First-principles data

DFT (r2SCAN) run on orthorhombic LiMgCu (#62) finished: density ρ = 3.41 g cm⁻³, atomization energy per atom = 2.42 eV per atom, density of states at the Fermi level = 0.333 per eV per atom
DFT (r2SCAN) run on Ni2(BO3)(CO3) (P-1) finished: maximum magnetic moment on an individual atom = 1.53 μB, saturation magnetization = 0.41 T, abs((N_↑ − N_↓)/(N_↑ + N_↓)) at E_F = 100 %, energetic preference for ferromagnetism over the lowest-lying alternative ordering = 5 meV per magnetic atom
DFT (r2SCAN) run on hexagonal YbGa2 (#194) finished: average volume per atom = 20.1 A^3/atom [experimental value: volume = 20.60 Å³/atom (293 K, diffraction)]
hybrid DFT (HSE06) run on cubic LiTiFeH6 (#216) finished: calculated E_g = 1.35 eV
DFT (PBE) run on cubic Sc4Pd3Sb4 (#215) finished: average volume per atom = 22.6 A^3/atom
r²SCAN+D4 run on monoclinic (SOCl2)(POCl3) (#4) finished: calculated direct band gap = 4.05 eV
DFT (r2SCAN) run on rhombohedral Mg2ScRuO6 (#146) finished: net magnetization = 0.00 μB/atom
r²SCAN+U run on hexagonal MnO (#194) finished: maximum magnetic moment on an individual atom = 4.09 μB, saturation magnetization = 0.00 T, energetic preference for ferromagnetism over the lowest-lying alternative ordering = -90 meV per magnetic atom [experimental value: MnO (Fm-3m): ordered moment = 4.58 μB (for Mn)]
DFT (r2SCAN) run on monoclinic DyFeGe2 (#11) finished: density ρ = 8.33 g cm⁻³, ΔE vs. competing phases = 83 meV per atom, density of states at the Fermi level = 0.47 per eV per atom
r²SCAN+rVV10 run on orthorhombic KTl2PdCl5 (#44) finished: density ρ = 4.80 g cm⁻³, atomization energy per atom = 3.11 eV per atom
DFT (PBE) run on tetragonal Mn2PtGa (I-4m2) finished: formation enthalpy = -0.32 eV per atom
r²SCAN+U run on LiMnFeF6 (R3) finished: average volume per atom = 11.9 A^3/atom
r²SCAN+rVV10 run on K2AuPSe4 (P21/m) finished: density ρ = 4.54 g cm⁻³, atomization energy per atom = 3.24 eV per atom
DFT (PBE) run on hexagonal LaZnSi (#194) finished: average volume per atom = 22.6 A^3/atom
HSE06+D3 run on orthorhombic LiSnF3 (#36) finished: average volume per atom = 13.2 A^3/atom
BEEF-vdW run on KBaSb (P63/mmc) finished: formation enthalpy = -0.83 eV per atom
r²SCAN+U run on CaUO4 (R-3m) finished: average volume per atom = 12.7 A^3/atom
DFT (r2SCAN) run on rhombohedral Ra2FeTiO6 (#166) finished: formation enthalpy = -2.76 eV per atom
r²SCAN+rVV10 run on tetragonal AgAuTe2 (#122) finished: density ρ = 9.77 g cm⁻³, atomization energy per atom = 2.93 eV per atom, density of states at the Fermi level = 0.487 per eV per atom
DFT (r2SCAN) run on NaCl-type ScC finished: average volume per atom = 12.8 A^3/atom
r²SCAN+U run on Fe2OF3 (P-1) finished: maximum magnetic moment on an individual atom = 3.92 μB, saturation magnetization = 0.17 T, energetic preference for ferromagnetism over the lowest-lying alternative ordering = -116 meV per magnetic atom
r²SCAN+rVV10 run on 1T-TaS2 (#164) finished: average volume per atom = 19.5 A^3/atom [experimental value: TaS2 (Fmm2): volume = 35.06 Å³/atom (diffraction)]
r²SCAN+rVV10 run on monoclinic Lu5AgSe8 (#12) finished: net magnetization = 0.00 μB/atom
hybrid DFT (HSE06) run on rhombohedral LiAl2NbO6 (#146) finished: calculated direct band gap = 5.36 eV
DFT (r2SCAN) run on cubic Ba2MgPuO6 (#225) finished: energy released on CO2 uptake = 2.06 eV per molecule, first-step CO2 uptake by mass = 6.9 %
DFT (r2SCAN) run on tetragonal MnNi6AlH (#99) finished: maximum magnetic moment on an individual atom = 3.67 μB, saturation magnetization = 0.79 T, abs((N_↑ − N_↓)/(N_↑ + N_↓)) at E_F = 39 %, energetic preference for ferromagnetism over the lowest-lying alternative ordering = 22 meV per magnetic atom
r²SCAN+rVV10 run on orthorhombic SeO2 (#64) finished: shear modulus G = 11 GPa, E = 28 GPa
r²SCAN+rVV10 run on monoclinic Tl4Ge3Te8 (#5) finished: density ρ = 6.98 g cm⁻³, ΔE vs. competing phases = 11 meV per atom, atomization energy per atom = 2.97 eV per atom
DFT (PBEsol) run on CaRu2P2 (I4/mmm) finished: net magnetization = 0.00 μB/atom
r²SCAN+rVV10 run on tetragonal Na2AgCl3 (#139) finished: net magnetization = 0.00 μB/atom
DFT (r2SCAN) run on zinc-blende GeSi finished: electronic contribution to the dielectric constant from r2SCAN = 12.95
hybrid DFT (HSE06) run on BaZnBr4 (I41/a) finished: calculated E_g = 4.90 eV